selenium dioxide (P4$_3$2$_1$2, No. 96) | PET-OMAD-S (machine-learned potential) (remark: doubtful: the cell is unstable against strain in DFT) | C$_{11}$: -22.13 GPa | C$_{12}$: 71.67 GPa | C$_{13}$: 12.49 GPa | C$_{33}$: 54.85 GPa | C$_{44}$: 21.92 GPa
BiSbS$_3$, 2D form, uniaxial strain ε$_{yy}$ = -1.5%, y in-plane and ⊥ shortest lattice vector | DFT-LDA (remark: doubtful) | electron affinity χ: 5.19 eV
zinc-blende cadmium sulfide (F$\bar{4}$3m, No. 216), biaxial ε$_∥$ = -1%, (001) plane | DFT (PBE) (remark: doubtful) | static relative permittivity: 10.2 [measured: unstrained CdS (hexagonal, P63mc): static permittivity 10 (at 1 MHz)]
Cu$_2$NF (P$\bar{4}$m2, No. 115), biaxial ε$_∥$ = -0.8%, (001) plane | DFT (PBE) | electronic DOS in a window of about ±0.2 eV centered on the Fermi energy: 0.333 states/eV per atom | average Fermi velocity: 3.419 10⁵ m/s | strain-induced change in total energy: 0.812 meV atom⁻¹ | average in-plane stress (tensile positive): -1.103 GPa
W3SnSSe7 (P3m1), -1.6% biaxial strain in the (0001) plane | PBE+D3(BJ) | volume per atom: 20.0 Å3/atom
HfZrSO (P3m1) | SevenNet-0 (machine-learned potential) (remark: without LO-TO splitting) | highest Γ-point phonon frequency: 326 cm⁻¹
NaCuH$_2$Se$_2$ (Pccm, No. 49) | DFT (PBE) | ΔH$_f$: -0.26 eV atom⁻¹
LaGa$_2$ (P6/mmm, No. 191) | PET-OMAD-S (machine-learned potential) | ΔH$_f$: -0.64 eV atom⁻¹ [measured: formation enthalpy -207.6 kJ/mol (298 K, direct synthesis calorimetry)]
Cu$_2$GeO$_2$ (C2/c, No. 15) | MACE-MPA-0 (machine-learned potential) | shear modulus (VRH average): 23.03 GPa | Hill Young's modulus E$_H$: 60.84 GPa | Poisson's ratio ν$_H$ in the Hill approximation: 0.321 | polycrystalline longitudinal sound velocity: 3.891 km s⁻¹ | transverse sound velocity v$_t$ of the polycrystalline aggregate: 1.998 km s⁻¹ | elastic Debye temperature θ$_D$: 280.9 K
Sr$_2$CaV$_2$O$_7$ (I4/mmm, No. 139) | PBE+U | a-axis lattice constant: 3.945 Å | lattice constant c: 19.79 Å
LiAu$_2$ (P$\bar{3}$m1, No. 164), biaxial ε$_∥$ = +1.2%, (0001) plane | DFT (PBEsol) | a-axis lattice constant: 2.858 Å | lattice constant c: 6.792 Å | volumetric mass density: 13.86 g/cm^3 | avg. NN distance r$_{NN}$: 2.691 Å | shortest Li–neighbor distance in the first coordination shell: 2.691 Å | longest center-to-vertex distance in the Li coordination polyhedron: 2.858 Å
ZrAgTeSe (R3m, No. 160), under an applied pressure of 2 GPa | DFT (PBEsol) | a-axis lattice constant: 3.738 Å | lattice constant c: 22.03 Å | volumetric mass density: 7.581 g/cm^3 | avg. NN distance r$_{NN}$: 2.778 Å | shortest Te–neighbor distance in the first coordination shell: 2.888 Å | longest center-to-vertex distance in the Te coordination polyhedron: 2.940 Å